LaCe2In2 [Imm2], +1.6% uniaxial strain along [100] by GGA-PBEsol → cell parameter a 4.743 Å, unit cell dimension b 7.377 Å, unit cell dimension c 8.186 Å, mass density 7.524 g/cc, nearest-neighbor distance averaged over all atoms 2.946 Å, distance from lanthanum to the closest atom in its first coordination shell 3.182 Å
tetragonal CrKF₂Cl₂ [P4/mmm, #123] by vdW-DF-cx (remark: not the ground state) → magnetization M 0.50 μB/atom
Mn4N [Pm-3m], -0.8% uniaxial strain along [111] by HSE → calculated band gap Eg 0.00 eV
Cd5OTe4 [I-4m2], -1.2% uniaxial strain along [001] by GW (G0W0@r²SCAN) → calculated lowest direct bandgap 1.341 eV
NiAl4 [I4/m], -2.4% biaxial strain in the (001) plane by HSE → atomic volume 14.0 Å^3/atom
tetragonal NaBrF [I4/mmm, #139], at the lattice parameters of NaClF by LDA → average electron effective mass 0.60 m_0
orthorhombic Al₆NiPtTi₄ [Imm2, #44] by r²SCAN → cell parameter a 3.887 Å, unit cell dimension b 3.906 Å, unit cell dimension c 23.79 Å, mass density 5.583 g/cc, nearest-neighbor distance averaged over all atoms 2.720 Å, distance from titanium to the closest atom in its first coordination shell 2.690 Å
orthorhombic C₃H₇NO₂Se [P2₁2₁2₁, #19] by HSE12s → calculated band gap Eg 5.62 eV
half-Heusler MnNiSb, biaxially strained by +2.25% in the (001) plane by GGA-PBEsol → calculated band gap Eg 0.00 eV; vs experiment: unstrained MnNiSb (C1_b half-Heusler, F-43m): band gap = 0 eV (metallic, no gap)
tetragonal InCo₂Ta [P4/mmm, #123] by r²SCAN (remark: doubtful) → atomic volume 14.8 Å^3/atom
cubic PbCoMgLi [F4̄3m, #216], at the lattice parameters of LiMgPtPb by AM05 → magnetization M 0.15 μB/atom
trigonal AlPSiS [P3m1, #156] by HSE06+D3 → calculated band gap Eg 1.87 eV
monoclinic MnGe₂ [C2/m, #12] by HSE → magnetization M 0.33 μB/atom
D019 WCo3 [P63/mmc], +1.6% biaxial strain in the (10-10) plane, other dimensions held by HSE → average DOS within approximately ±0.2 eV of the Fermi level 0.427 states/eV per atom, spin polarization around the Fermi energy 54.92 %, largest atomic spin magnetic moment 1.487 μ_B
orthorhombic Sc₂SbTe [Pmmn, #59] by OFR2 (remark: doubtful: it includes the strain energy of another functional's geometry) → formation energy -1.20 eV per atom
rhombohedral Ru₅W₂ [R3̄m, #166], biaxially strained by +2.4% in the (0001) plane by r²SCAN → average DOS within approximately ±0.2 eV of the Fermi level 1.090 states/eV per atom, strain energy per atom 29.39 meV/atom, mean in-plane stress (negative in compression) 12.88 GPa
Lu4AsTe3 [Cmmm] by PET-OMAD-S (machine-learned potential) → formation energy -1.15 eV per atom
orthorhombic GaIn₂S [Cmcm, #63], biaxially strained by -3% in the (010) plane by HSE (remark: doubtful) → strain energy per atom 13.52 meV/atom
ScMnFe2C [P4/mmm] by HSE → magnetization M 1.51 μB/atom
hexagonal lutetium(III) oxide by GGA-PBEsol → atomic volume 12.6 Å^3/atom; vs experiment: Lu2O3 (I213): volume = 13.94 Å³/atom (diffraction)
CSe2 [P42/mnm] by HSE06+D3 → calculated band gap Eg 3.25 eV
monoclinic W₅Ti [C2/m, #12] by r²SCAN → bulk modulus K 276 GPa
trigonal Al₃Sr₃Si₂SbO₁₄ [P321, #150] by mBJ → average electron effective mass 0.73 m_0
trigonal SnSeO [P3₁, #144], biaxially strained by -0.5% in the (0001) plane by B1WC → calculated band gap Eg 2.04 eV
tetragonal CuAgPtFe [I4̄m2, #119] by MACE-MPA-0 (machine-learned potential) → modulus of rigidity (Hill average) 57.67 GPa, E_VRH 154.3 GPa, elastic constant C11 216.3 GPa, elastic constant C12 112.6 GPa, elastic constant C13 143.8 GPa, elastic constant C33 195.1 GPa
Sn3CGe2 [P-4m2], +1.5% uniaxial strain along [001] by r²SCAN → average DOS within approximately ±0.4 eV of the Fermi level 0.128 states/eV per atom, strain energy per atom 1.305 meV/atom, σ (uniaxial, tension positive) 1.180 GPa
Zn2Ga3AlO8 [R-3m] by GGA-PBEsol → atomic volume 10.2 Å^3/atom
orthorhombic Zn₃PbS₂Se₂ [Cmm2, #35] by HLE17 → harmonic mean of the directional hole effective masses 1.018 m_0
Ti2InN [R3m], -4.5% biaxial strain in the (11-20) plane by PET-OMAD-S (machine-learned potential) → atomic volume 13.3 Å^3/atom
rhombohedral GeSb₂S₄ [R3m, #160] by revTPSS (remark: doubtful: it includes the strain energy of another functional's geometry) → energy per atom referenced to the I4̄m2 structure -34.06 meV/atom
tetragonal Sn₂LiLu [P4/nmm, #129], at the lattice parameters of LuZnSn₂ by r²SCAN → average DOS within approximately ±0.2 eV of the Fermi level 0.481 states/eV per atom
MgAt2 [P-3m1] by rev-vdW-DF2 → elastic constant C13 6.95 GPa, elastic constant C33 21.80 GPa, elastic constant C44 5.36 GPa, Poisson's ratio (Voigt–Reuss–Hill average) 0.267